Computed values

Calculations on B<sub>7</sub>N<sub>2</sub>P<sub>5</sub> in No. 119 with LAK yield a calculated smallest valence-to-conduction band gap at the same k-point of 1.128 eV. Calculations on MoTaSeTe<sub>3</sub> in No. 156 with rVV10 yield a ρ of 7.831 g/cm^3, a mean nearest-neighbour distance of 2.734 angstrom, an a of 3.607 angstrom, a lattice parameter c of 27.80 angstrom and an average Ta-site bond length (6 nearest neighbors) of 2.735 angstrom. Calculations on tetragonal YBa2Cu3O6 in P4/mmm with DFT-PBEsol yield a mean atomic volume of 14.4 Å³/atom. When it is measured, the volume is 14.75 Å³/atom (diffraction). Calculations on RuPd<sub>2</sub>NiSi<sub>4</sub> in No. 6 with MACE-MPA-0 (machine-learned potential) (remark: without LO-TO splitting) yield a top zone-centre optical mode of 351 1/cm.